PbZn$_{2}$Te$_{3}$ (P3m1, trigonal)
functional: HSE06@PBE
theoretical smallest direct gap: 1.813 eV

tetragonal PbTiO3 (P4mm)
functional: PW91
theoretical smallest direct gap: 2.279 eV

wurtzite CdTe, +2% biaxial strain in the (11-20) plane
functional: PBE0
theoretical smallest direct gap: 1.922 eV
expt.: CdTe (P63mc): band gap = 1.47 eV (film, UV-Vis absorption)

C (R-3, rhombohedral)
functional: PBE0
theoretical smallest direct gap: 6.798 eV
expt.: C (diamond, Fd-3m): smallest direct gap = 7.3 eV (Γ25'v to Γ15c)

InScN$_{2}$ (P3m1, trigonal), +1.5% biaxial strain in the (0001) plane, other dimensions held
functional: B3LYP
theoretical smallest direct gap: 2.809 eV

rock-salt GeS (Fm-3m), at 2 GPa
functional: r²SCAN+SOC
remark: doubtful: the gap is so narrow that the bands may be crossed or inverted
theoretical smallest direct gap: 0.086 eV
expt.: GeS (Pnma) at ambient pressure: smallest direct gap = 1.6 eV (single crystal, room-temperature absorption)

Mo$_{2}$W$_{2}$SSe$_{7}$ (Cm, monoclinic), +1.5% biaxial strain in the (100) plane, other dimensions held
functional: r²SCAN+rVV10
theoretical smallest direct gap: 1.441 eV

CsI (Fm-3m, cubic)
functional: GW (G₀W₀@PBE)
theoretical smallest direct gap: 6.100 eV
expt.: CsI (CsCl type, Pm-3m): band gap = 6.1 eV

PbGe$_{3}$S$_{4}$ (Pm, monoclinic)
functional: HSE06@PBE
theoretical smallest direct gap: 1.838 eV

BiSbSeTe$_{2}$, 2D sheet, on the lattice of InSbSeTe2
functional: HSE03
theoretical smallest direct gap: 1.362 eV

K$_{2}$Se (Fm-3m, cubic), on the lattice of K2Te
functional: TASK
theoretical smallest direct gap: 4.291 eV

cubic TiSrO$_{3}$ (Pm-3m, cubic), -4.5% uniaxial strain along [111], other dimensions held
functional: DFT-HSE06
theoretical smallest direct gap: 3.428 eV
expt.: unstrained TiSrO3 (cubic perovskite, Pm-3m): smallest direct gap = 3.77 eV (single crystal, 300 K, spectroscopic ellipsometry)

La2ScLuO6 (Pm)
functional: DFT-PBE
theoretical smallest direct gap: 3.777 eV

SnZnLi$_{2}$Se$_{4}$ (I-4, tetragonal), -1% biaxial strain in the (001) plane
functional: DFT-PBE
theoretical smallest direct gap: 1.516 eV
expt.: unstrained SnZnLi2Se4 (monoclinic, Pc): band gap = 1.87 eV

Be2C (Fm-3m), +1.6% biaxial strain in the (110) plane
functional: DFT (LDA)
theoretical smallest direct gap: 3.747 eV

CdCu$_{2}$SiSe$_{4}$ (I-4, tetragonal), +1.5% uniaxial strain along [001], other dimensions held
functional: DFT-PBEsol
theoretical smallest direct gap: 0.358 eV

Al$_{2}$InP$_{3}$ (P3m1, trigonal), at 4 GPa
functional: DFT-HSE06
theoretical smallest direct gap: 2.847 eV

Pb$_{7}$S$_{2}$Se$_{5}$ (R-3m, rhombohedral)
functional: DFT-PBEsol
theoretical smallest direct gap: 0.338 eV

tetragonal rutile SnO$_{2}$
functional: DFT-HSE06
theoretical smallest direct gap: 2.658 eV
expt.: band gap = 3.5 eV (approximate)

AlB$_{2}$P$_{2}$As (Imm2, orthorhombic), -1% uniaxial strain along [010]
functional: DFT-PBEsol
theoretical smallest direct gap: 0.268 eV

TaLi$_{2}$SbO$_{6}$ (R-3, rhombohedral)
functional: DFT (LDA)
theoretical smallest direct gap: 3.197 eV

SnGeSi$_{6}$ (P-42m, tetragonal), +1.5% uniaxial strain along [110]
functional: DFT-PBE
remark: doubtful: the gap is so narrow that the bands may be crossed or inverted
theoretical smallest direct gap: 0.136 eV

LuLaO$_{2}$S (P3m1, trigonal), -1.5% biaxial strain in the (0001) plane
functional: PW91
theoretical smallest direct gap: 2.822 eV

wurtzite MgO (P63mc), +3.6% shear strain between [1-100] and [0001]
functional: GW (G₀W₀@PBE)
theoretical smallest direct gap: 5.476 eV
expt.: unstrained MgO (Fm-3m): band gap = 7.8 eV

Ge$_{3}$HfO$_{8}$ (Immm, orthorhombic), +1.5% uniaxial strain along [010], other dimensions held
functional: HSE06@PBE
theoretical smallest direct gap: 3.193 eV

alpha-cristobalite SiO$_{2}$ (P4$_{3}$2$_{1}$2, tetragonal), at 7.5 GPa
functional: HSEsol
theoretical smallest direct gap: 7.591 eV
expt.: SiO2 (P42/mnm) at ambient pressure: optical gap = 8.75 eV (single crystal, 290 K, optical absorption threshold)

Ga3AlO6 (R3)
functional: GW (G₀W₀@PBE)
theoretical smallest direct gap: 5.055 eV
expt.: Al0.5Ga1.5O3 (alloy, monoclinic beta, C2/m): band gap = 5.15 eV (film, XPS energy loss onset)

Ba2BiTaO6 (Pmm2), +4.5% biaxial strain in the (001) plane, other dimensions held
functional: HSE06@PBE
theoretical smallest direct gap: 3.183 eV
expt.: Ba2BiTaO6 (R-3): band gap = 3.2 eV (film, 40 nm, optical absorption)

ZrHfS$_{2}$Se$_{2}$ (P-3m1, trigonal)
functional: HSEsol
theoretical smallest direct gap: 1.683 eV

1T-HfSe2 (P-3m1), +3% biaxial strain in the (0001) plane, other dimensions held
functional: DFT-HSE06
theoretical smallest direct gap: 2.009 eV
expt.: unstrained HfSe2 (1T, P-3m1): smallest direct gap = 2.02 eV (reflectivity)

HfSi3O8 (P2/m)
functional: PBE0@PBE
theoretical smallest direct gap: 4.458 eV

MoW$_{2}$O$_{9}$ (Cmmm, orthorhombic), +0.75% shear strain between [001] and [010]
functional: HSE06@PBE
theoretical smallest direct gap: 2.604 eV